{"formula": "monoclinic PdNi3Si4", "sg": "Pm", "case": "under biaxial strain of +1.5% in the (001) plane", "xc": "PET-OMat-S (machine-learned potential)", "volume [Å³/atom]": 13.0}
{"formula": "cubic Ge5C3", "sg": "P-43m", "xc": "GGA-PBE", "volume [Å³/atom]": 14.9}
{"formula": "wurtzite BeTe", "sg": "P6_3mc", "xc": "PBEsol+D3", "volume [Å³/atom]": 21.5}
{"formula": "trigonal TiSSe", "sg": "P-3m1", "xc": "PBE+D3(BJ)", "volume [Å³/atom]": 19.2}
{"formula": "tetragonal Sr2HfSnO6", "sg": "P4/mmm", "xc": "GGA-PBE", "volume [Å³/atom]": 14.1}
{"formula": "monoclinic W2Mo2S7Se", "sg": "Pm", "xc": "GFN1-xTB (tight binding)", "remark": "doubtful: it relaxed to a cell whose proportions differ from the given one's by over 8%", "volume [Å³/atom]": 17.5}
{"formula": "trigonal WMoS3Se", "sg": "P3m1", "xc": "PBE+D3(BJ)", "volume [Å³/atom]": 17.9}
{"formula": "elpasolite Cs2LiYCl6", "sg": "Fm-3m", "case": "-1.6% uniaxial strain along [001]", "xc": "PET-OMat-S (machine-learned potential)", "volume [Å³/atom]": 29.8, "experimental value": "unstrained Cs2LiYCl6 (Fm-3m): volume 28.82 Å³/atom (diffraction)"}
{"formula": "orthorhombic Zr11VO24", "sg": "Pmm2", "xc": "CHGNet 0.3.0+D3(BJ) (machine-learned potential)", "volume [Å³/atom]": 11.4}
{"formula": "W5Mo2N7", "sg": "P-6m2", "case": "at 2 GPa", "xc": "MACE-MPA-0 (machine-learned potential)", "volume [Å³/atom]": 9.8}
{"formula": "B2 CsCl", "xc": "GGA-PBEsol", "volume [Å³/atom]": 33.5, "experimental value": "volume 35.04 Å³/atom (diffraction)"}
{"formula": "Ga2InBAs4", "sg": "Pm", "case": "+2.4% biaxial strain in the (001) plane", "xc": "r²SCAN", "volume [Å³/atom]": 22.4}
{"formula": "L12 Pt3Fe", "sg": "Pm-3m", "xc": "SevenNet-0 (machine-learned potential)", "remark": "not the ground state", "volume [Å³/atom]": 14.6, "experimental value": "volume 14.42 Å³/atom (diffraction)"}
{"formula": "trigonal CSi3", "sg": "P3m1", "xc": "DFT-LDA", "volume [Å³/atom]": 14.1}
{"formula": "hexagonal AuInO2", "sg": "P6_3/mmc", "xc": "GGA-PBEsol", "volume [Å³/atom]": 14.7}
{"formula": "rhombohedral CdPbSSe", "sg": "R3m", "xc": "PET-OMAD-S (machine-learned potential)", "volume [Å³/atom]": 23.8}
{"formula": "monoclinic Al4PAs3", "sg": "Cm", "xc": "GGA-PBEsol", "volume [Å³/atom]": 22.3}
{"formula": "γ-SnF2", "sg": "P4_12_12", "case": "under biaxial strain of +2% in the (001) plane", "xc": "LAK", "volume [Å³/atom]": 18.4, "experimental value": "unstrained SnF2 (P212121): volume 18.11 Å³/atom (diffraction)"}
{"formula": "Ge5Si3", "sg": "P3m1", "xc": "GGA-PBEsol", "volume [Å³/atom]": 21.8}
{"formula": "antiperovskite Ca3PbO", "xc": "optB88-vdW", "volume [Å³/atom]": 22.5, "experimental value": "volume 22.77 Å³/atom (diffraction)"}
{"formula": "trigonal Cu2ClBr", "sg": "P3m1", "case": "under biaxial strain of +1.6% in the (0001) plane", "xc": "PET-MAD-S 1.6 (machine-learned potential)", "volume [Å³/atom]": 21.1}
{"formula": "orthorhombic ZrTiH2", "sg": "Pmmm", "case": "+3% uniaxial strain parallel to [010]", "xc": "SevenNet-0 (machine-learned potential)", "volume [Å³/atom]": 11.6}
{"formula": "orthorhombic YInAlN3", "sg": "Imm2", "xc": "r²SCAN", "volume [Å³/atom]": 12.0}
{"formula": "monoclinic In6Se5S", "sg": "Cm", "xc": "PBE+D3(BJ)", "volume [Å³/atom]": 28.5}